Computed values

With RPBE//rev-vdW-DF2, we obtain for Al(CH₃)₃* → Al(CH₃)₂* + CH₃* on W(110) (remark: this method puts whole depositions too far uphill) a reaction energy with each species adsorbed separately of -0.79 eV. Calculations on Ta on Ga's site in ZnInGaO4 [R3m] with DD-RSH-CAM (remark: a further charge may be stable) yield a maximum stable charge state of 2 e and a lower limit of the stable charge states of 0.00 e. With optB88-vdW//rev-vdW-DF2, we obtain for the reaction BH2OC(CH3)(CHC(CH3)(O))* → BHOC(CH3)(CHC(CH3)(O))* + H* on Rh(211) (remark: the same calculation in rev-vdW-DF2 missed its lab check) an activation barrier relative to the adsorbed reactant of 0.24 eV and an energy of the activated complex relative to the reactant in the gas phase of -2.20 eV. With PBE0-D3(BJ)//ωB97X-D3(BJ), we obtain for the gas-phase dissociative electron attachment e⁻ + Zr(NH2)2(NMe2) → Zr(NH2)2 + NMe2⁻ (remark: not checked against measurements; a ground state's spin is unsure) a thermodynamic threshold energy at 0 K of 3.55 eV. Calculations on surface-bound MoCl₅ on (101̄1)-oriented hexagonal MoSi₂ with silicon termination with rev-vdW-DF2 (remark: the surface itself rearranges) yield a ZPE change on adsorption of 0.03 eV, a total net Bader charge summed over the adsorbate atoms of -1.74 e, an adsorption-induced work function change at a coverage of one adsorbate per 1.07 nm² of 0.43 eV and a highest adsorbate normal-mode frequency (harmonic approximation) of 339 cm^-1. Calculations on the elementary step CH₂OH* + * → HCHO* + H* on Pt(111) with rev-vdW-DF2 (remark: this method missed its lab check) yield an activation barrier relative to the adsorbed reactant of 0.75 eV. Calculations on an In atom (bonded to 6 O at 2.14 to 2.26 Å) in amorphous indium gallium zinc oxide with an atomic ratio of In:Ga:Zn = 5:1:6 (defect-free, quenched sample 4) with r2SCAN with semicore states (remark: such values missed their lab check, which had only other elements; a learned potential made the glass) yield a ¹¹⁵In quadrupolar coupling constant C_Q of 154 MHz. Calculations on a F_O-C_Si pair in quartz (SiO₂) [P3₂21, no. 154] (charge -1, atom: F with 1 Si at 1.66 Å, part of the defect) with PBEsol ΔSCF on r2SCAN geometries (remark: such values missed their lab check, which had only other elements) yield a F 1s binding energy minus that of fluorine substituting for oxygen in charge state +1 of -6.23 eV. Calculations on the reaction Si-N + NH3 → Si-NH2 + H-N of one molecule with one Si-N bond in amorphous Si₃₆N₂₂C₂₈H₅₄ (SiCN:H, [H] = 39 at.%) (at one 1.77 Å bond picked for a low transition state, with the attacked Si bonded to 2 N and 2 C, and the leaving N to 1 H and 2 Si at angles of 116° and 118° to the bond) with r2SCAN on r2SCAN+rVV10 geometries (remark: barely checked against measurements; the glass is a bond-switching model; probably about 0.2 eV too low, to judge by coupled cluster on molecules) yield an energy of the transition state with respect to the separated reactants (free molecule and glass) of 0.95 eV and an E_act with respect to the molecule's most favorable state next to the bond of 1.20 eV. With ωB97X-D3(BJ), we obtain for gaseous Si(NMe2)(OMe)⁺ (doublet, cation of: (dimethylamido)(methoxo)silicon) a zero-point vibrational energy of 3.451 eV. Calculations on Mo_i in amorphous Ga₂O₃ (charge 0, mean over cells' lowest sites) with r2SCAN (remark: not checked against measurements; a learned potential made the glass; charge or spin leaves the guest in some cells) yield a solution energy with respect to elemental bulk Mo of 1.07 eV and an incorporation energy relative to an isolated Mo atom of -4.54 eV. With LAK on r2SCAN geometries, we obtain for an O atom (bonded to 2 In and 1 Zn; 3.36 Å from the defect) at interstitial H (charge -1; as a hydroxyl; nearest metals Ga at 2.3 Å, Zn at 2.4 Å, Zn at 2.5 Å, Ga at 2.6 Å and In at 2.8 Å) in amorphous In-Ga-Zn oxide (In:Ga:Zn = 1:1:2) (remark: such values missed their lab check; a learned potential made the glass; metals trap two of the electrons, and in HSE06 such forms are almost never as stable as charge +1; includes a lasting rearrangement of the glass) a ¹⁷O quadrupolar coupling constant C_Q of 3.71 MHz. Calculations on an Oᵢ-P_Si pair in beta-Si₃N₄ (charge 0, spin 1/2, about Cs symmetry, nucleus: O with 1 P at 1.49 Å, part of the defect, 4.48 Å from the atom with the most spin) with PBEsol on HSE06 geometries yield an isotropic ¹⁷O hyperfine constant A_iso of 0.04 MHz, an anisotropic part b of the ¹⁷O hyperfine interaction (A∥ = a_iso + 2b) of -0.05 MHz, a CQ(¹⁷O) of -4.38 MHz and a spin-up minus spin-down electron count in the atom's Voronoi cell of 0.000 electrons. Calculations on GaN (wurtzite), Gd content 16.7% of cation sites ((0001) film at 0% biaxial strain, one quasi-random Ga40Gd8N48 cell, uniform polarization reversal through the layered hexagonal structure) with LDA (remark: not checked against measurements) yield a ferroelectric switching barrier of 455.4 meV per formula unit and an energy of the switched state relative to the initial state, with the dopant sites unchanged of 4.2 meV per formula unit. With r2SCAN, we obtain for Oᵢ diffusion in NbAl₃ intermetallic [I4/mmm, no. 139] (at the highest saddle for diffusion in three dimensions, O next to 3 Al and 2 Nb) (remark: rough, from a coarse k-mesh) a defect relaxation volume of 10.5 Å3. With ωB97M-V/SMD//B3LYP-D4 with 12 explicit outer waters, we obtain for aqueous [Ru(C3H4N2)2(H2O)4]³⁺ (octahedral, doublet, ligand bound by 2 ring N, protonated at ring N ×2; ligand, in any protonation state: pyrazole) a total charge on the outer waters from IAO population analysis of 0.81 e. With transition-state theory on optB88-vdW//r2SCAN+rVV10, we obtain for the reaction O-H* + Hf(NMe2)4 → O-Hf(NMe2)3* + HNMe2 (Hf(NMe2)4 = tetrakis(dimethylamido)hafnium) at a full inhibitor layer of pivalic acid (bound by tBuCOOH + OH* → C5H9O2* + H2O; 3.3 per nm²), less one molecule per cell, on amorphous HfO₂ surface bearing 6.7 OH groups per nm² (1.19 nm² cell, gas at 10 Pa) (remark: not checked against measurements; one patch of a glass that a learned potential made; with estimated vibrations) a log10 of net reaction events per site per second at 150 °C, disregarding competing reactions of -3.5, a log10 of net reaction events per site per second at 250 °C, disregarding competing reactions of -4.0 and a log10 of net reaction events per site per second at 350 °C, disregarding competing reactions of -4.5. With transition-state theory on HSE06-D3(BJ)//r2SCAN+rVV10, we obtain for the reaction C2H5* → H* + C2H4(g) (β-hydride elimination; the group's β H atom goes to a surface Ge atom that is two bonds from its site) at the two atoms of one dimer (Ge-C2H5 and Ge-H) on otherwise clean silicon (001)-(2×1) surface whose top atomic layer is germanium (2.36 nm² cell) (remark: not checked against measurements; a spin crossing wasn't calculated; a state with two lone dangling bonds may have a lower, spin-polarized form; the products lie above the transition state) a decadic logarithm of the kinetic constant for passing over the barrier, k in s⁻¹, at 400 °C of -0.5, a decadic logarithm of the kinetic constant for passing over the barrier, k in s⁻¹, at 600 °C of 2.7, a decadic logarithm of the kinetic constant for passing over the barrier, k in s⁻¹, at 800 °C of 4.8 and a decadic logarithm of the kinetic constant for passing over the barrier, k in s⁻¹, at 1000 °C of 6.2. With LAK on r2SCAN geometries, we obtain for an H atom (neighbours Ga at 1.64 Å (which has 3 O), Zn at 1.86 Å (4 O); nearest O at 2.81 and 2.87 Å) at an O vacancy holding one H (charge +1; as H on metal; the missing O was bonded to 1 In, 1 Ga and 1 Zn; nearest metals Ga at 1.7 Å, Zn at 1.9 Å, In at 2.9 Å, Zn at 3.5 Å and Ga at 3.5 Å) in amorphous indium gallium zinc oxide with an atomic ratio of In:Ga:Zn = 1:2:1 (remark: such values missed their lab check, which had only other elements; a learned potential made the glass; includes a lasting rearrangement of the glass) a nuclear quadrupole coupling constant C_Q of ²H of 0.084 MHz and a quadrupolar asymmetry of 0.03. Calculations on the reaction BCl3 → BCl2* + Cl* on amorphous Al₂O₃ surface bearing 7.2 OH groups per nm² (1.11 nm² cell, gas at 10 Pa) with transition-state theory on rev-vdW-DF2//r2SCAN+rVV10 (remark: this method missed its lab check on sticking probabilities; includes a surface proton's move; one patch of a glass that a learned potential made; other bonds change too; the slab has a lower form) yield a decadic logarithm of the rate coefficient in s⁻¹ for reaction out of the adsorbed state at 250 °C of 8.9. With binary-encounter-Bethe (BEB) theory on Hartree-Fock orbitals with an ωB97M-V threshold, we obtain for gaseous TaF4(NCO) (name: tetrafluoro(isocyanato)tantalum) (remark: not checked against measurements; Hartree-Fock's electronic state may differ from DFT's) a Maxwellian EII rate coefficient at kT_e = 2 eV of 3.3e-17 m³/s, a Maxwellian EII rate coefficient at kT_e = 3 eV of 4.5e-16 m³/s, a Maxwellian EII rate coefficient at kT_e = 5 eV of 4.9e-15 m³/s and a Maxwellian EII rate coefficient at kT_e = 10 eV of 4e-14 m³/s. Calculations on a pair of neutral O and Ca atoms in vacuum (lowest electronic state found, spin-unrestricted) with scalar-relativistic MP2 (remark: unlike r2SCAN's) yield a number of spin-up minus spin-down electrons with the atoms 0.125 Å apart of 2, a number of spin-up minus spin-down electrons with the atoms 0.15 Å apart of 2, a number of spin-up minus spin-down electrons with the atoms 0.2 Å apart of 2, a number of spin-up minus spin-down electrons with the atoms 0.25 Å apart of 2, a number of spin-up minus spin-down electrons with the atoms 0.3 Å apart of 2 and a number of spin-up minus spin-down electrons with the atoms 0.35 Å apart of 2. Calculations on the yttrium germanide Y₅Ge₄ [Cmce, no. 64] (r2SCAN structure, axes b < c < a) with r2SCAN yield a ρ₀λ product along a (constant mean free path approximation) of 326 ×10⁻¹⁶ Ω m², a resistivity–mean free path product for transport along b, constant-λ approximation of 25.6 ×10⁻¹⁶ Ω m², a ρ₀λ product along c (constant mean free path approximation) of 23.9 ×10⁻¹⁶ Ω m² and a constant-mean-free-path ρλ (harmonic mean over the three principal axes) of 35.8 ×10⁻¹⁶ Ω m². With r2SCAN+rVV10, we obtain for AlN(10-10), with one NH2 on each top Al and one H on each top N, after adsorbing 4.3 HCl per nm² (0.93 nm² cell) a mean Bader charge before modification of surface N bonded to 1 H of the added atoms of -1.55 e and a mean Bader charge of surface N bonded to 1 added H, after modification of -1.49 e. With r2SCAN-D4//ωB97X-D3(BJ), we obtain for gaseous MnH(CO)4 (name: tetracarbonylhydridomanganese) (remark: not checked against measurements; a ground state's spin is unsure) an AIE of 8.84 eV. With r2SCAN+rVV10 on rescaled rev-vdW-DF2 geometries, we obtain for the ZrSi₂(021) slab with one Al atom substituted at the Zr site 1.1 Å below its Si-terminated surface (axes c < a < b) (remark: the same calculation in rev-vdW-DF2 missed its lab check on pure metals; reference state: metastable, as a structure with a displaced host atom lies lower) an energy of segregation from the corresponding site 4.6 Å deep to this site (negative if favorable) of -1.16 eV. With HSE06//r2SCAN+rVV10, we obtain for the reaction O(surface) + Cl2(g) → 2 Cl(surface) + 1/2 O2(g) on Cl-substituted rutile SnO₂(110) (initially bare, 3.1 O/nm² replaced, 2 Cl per O) (1.29 nm² cell) (remark: not checked against measurements; sensitive to the slab's thickness) a coverage-averaged reaction energy, 0 → this coverage of -1.09 eV. With HSE06, we obtain for Nᵢ in beta-Ga₂O₃ (charge 0, spin 1/2, about C1 symmetry, nucleus: N with 1 O at 1.32 Å and 2 Ga at 1.89 to 1.94 Å, part of the defect and with the most spin) a ¹⁴N isotropic hyperfine coupling constant of 30.4 MHz, a ¹⁴N anisotropic hyperfine constant b (A∥ = a + 2b) of 35.7 MHz, an e²Qq/h (¹⁴N) of -4.21 MHz, a η_EFG of 0.83, a spin-up minus spin-down electron count in the atom's Voronoi cell of 0.670 electrons and a s-orbital spin population in the atom's PAW sphere of 0.019 electrons. Calculations on Se_Si in Si (in its lowest form at each charge) with HSE06 yield a hydrostatic strain-induced shift in formation energy for charge state q = +1 at ΔV/V = -1.5%, with EF at the valence band maximum of 48 meV, a hydrostatic strain-induced shift in formation energy for charge state q = +1 at ΔV/V = +1.5%, with EF at the valence band maximum of -49 meV, a change in defect formation energy at -2% biaxial strain in the (001) plane for charge state +1, with the Fermi level at the VBM of 146 meV, a change in defect formation energy at +2% biaxial strain in the (001) plane for charge state +1, with the Fermi level at the VBM of 59 meV, a ΔE^f (q = +1, EF = Ev, σ ∥ [110], ε = -1%) of 86 meV and a ΔE^f (q = +1, EF = Ev, σ ∥ [110], ε = +1%) of 12 meV. With LAK on r2SCAN geometries, we obtain for an O atom (neighbours Ga at 1.79 Å (which has 4 O), Zn at 1.88 Å (4 O), Zn at 1.97 Å (4 O); 2.54 Å from the defect) at interstitial H (charge 0; as H on metal; nearest metals Zn at 1.8 Å, Ga at 2.4 Å, Ga at 2.6 Å, Ga at 3.1 Å and Ga at 3.3 Å) in amorphous indium gallium zinc oxide with an atomic ratio of In:Ga:Zn = 1:3:2 (remark: a learned potential made the glass; this form is never the stable one in HSE06) a s-orbital spin population in the atom's PAW sphere of 0.004 electrons and a p component of the local spin magnetization in the PAW sphere of 0.103 electrons. With PBEsol, we obtain for γ-ZrH [P4₂/mmc, no. 131] a lattice constant a of 3.191 angstrom and a unit-cell parameter c of 4.990 angstrom. Experiment gives it a = 3.243, c = 4.948 Å (diffraction). Calculations on the reaction WCl6* + SiI3* → WCl5* + SiClI3* on Si-terminated tetragonal WSi2(112) with harmonic transition-state theory on optB88-vdW//rev-vdW-DF2 (remark: the same calculation in rev-vdW-DF2 missed its lab check on barriers; only an estimate, as no saddle converged; further bonds break past the saddle) yield a log10(kf/s⁻¹) at 200 °C, per site at unit coverages of -0.3, a log10(kf/s⁻¹) at 300 °C, per site at unit coverages of 1.9 and a log10(kf/s⁻¹) at 400 °C, per site at unit coverages of 3.5.